Calculated properties

cubic InN
functional: DFT (r2SCAN)
Poisson's ratio (Hill average): 0.325
longitudinal speed of sound in a polycrystal: 5.588 km/s
transverse speed of sound in a polycrystal: 2.843 km/s
elastic Debye temperature: 379.1 K
experiment: InN (P63mc): Debye temperature = 660 K (298 K)

AuLiCu2 (P4/mmm, #123)
functional: PET-OMAD-S (machine-learned potential)
elastic constant C44: 63.48 GPa
Poisson's ratio (Hill average): 0.319
longitudinal speed of sound in a polycrystal: 4.010 km/s
transverse speed of sound in a polycrystal: 2.065 km/s
elastic Debye temperature: 294.3 K

Pb7Se2Te5 (C2/m)
functional: DFT (r2SCAN)
calculated smallest direct gap: 0.837 eV

Li2Mg2InGaO6 (C2, #5)
functional: MACE-MPA-0 (machine-learned potential)
formation energy: -2.24 eV/atom

B19 MoPt, ε_[001] = -1%, uniaxial
functional: LAK
density of states within about 0.2 eV of the Fermi level: 0.613 states/eV per atom
mean Fermi velocity: 4.231 10⁵ m/s
energy relative to the unstrained cell: 2.079 meV/atom
uniaxial stress, positive in tension: -4.028 GPa

In2Al2Te5S (Cm, #8)
functional: rVV10
formation energy: -0.35 eV/atom

InSbSTe2 (C2/m)
functional: rVV10
formation energy: -0.30 eV/atom

YScPdZn (Amm2)
functional: DFT (PBEsol)
density of states within about 0.2 eV of the Fermi level: 0.904 states/eV per atom
mean Fermi velocity: 2.841 10⁵ m/s
shear modulus (Hill average): 18.07 GPa
Young's modulus (Hill average): 50.49 GPa
Drude plasma energy (mean over directions): 3.564 eV
resistivity times mean free path, ρλ (mean over directions): 13.61 10⁻¹⁶ Ω m²

Sn2AsS (R-3m)
functional: DFT-LDA
volume: 22.8 Å³/atom

ordered AlP0.75As0.25 (I-42m, #121), ε_[001] = +1.2%, uniaxial
functional: DFT (r2SCAN)
lattice constant a: 5.501 Å
lattice constant c: 11.17 Å
density: 2.708 g/cm³
mean distance to the nearest neighbour: 2.384 Å
shortest distance from P to its first shell of neighbours: 2.372 Å
longest distance from P to its first shell of neighbours: 2.382 Å

BaCaAs12 (Pm)
functional: PET-OMat-S (machine-learned potential)
formation energy: -0.16 eV/atom

MoSeTe (R3m, #160), +1.5% isotropic strain within the (0001) plane
functional: vdW-DF-cx
volume: 22.6 Å³/atom

wurtzite CdS
functional: B3PW91
calculated smallest direct gap: 2.315 eV
experiment: band gap = 2.42 eV (bulk)

Nb3N (R-3c)
functional: DFT (PBEsol)
formation energy: -0.73 eV/atom

trigonal BaSi2 (P-3m1, #164), -0.75% isotropic strain within the (11-20) plane
functional: DFT (r2SCAN)
volume: 25.3 Å³/atom
experiment: unstrained BaSi2 (P-3m1): volume = 25.20 Å³/atom (diffraction)

delafossite AgInO2
functional: SOGGA
lowest optical phonon at the zone centre (negative if imaginary): 83.28 cm⁻¹

BN (P-6m2), -4.5% uniaxial strain along [1-100]
functional: r2SCAN+rVV10
remark: doubtful
lattice constant c: 6.492 Å
experiment: unstrained BN (α, hexagonal, P-6m2): a = 2.504, c = 6.661 Å

ZrIr2Pt (P4/mmm)
functional: hybrid DFT (HSE06)
remark: without LO-TO splitting
highest zone-center phonon: 207 cm-1

In2Ga6Se7S (P3m1, #156)
functional: PET-MAD-S 1.6+D3(BJ) (machine-learned potential)
volume: 25.2 Å³/atom

VS2 (P42/mnm, #136)
functional: MACE-MPA-0 (machine-learned potential)
volume: 17.2 Å³/atom

CdVPd2 (P4/mmm), on the lattice of MgVPd2
functional: optB86b-vdW
density of states within about 0.2 eV of the Fermi level: 0.772 states/eV per atom
mean Fermi velocity: 3.770 10⁵ m/s

MgIr2Ga (P4/mmm, #123), -1.5% isotropic strain within the (100) plane
functional: PET-OMAD-S (machine-learned potential)
volume: 13.7 Å³/atom

Lu3GaAlN5 (I4mm, #107)
functional: DFT (r2SCAN)
volume: 11.9 Å³/atom

AgCuAl2Se4 (I-42m)
functional: DFT (PBEsol)
remark: doubtful
mean electronic relative permittivity: 8.454
long-wavelength refractive index (mean over directions): 2.908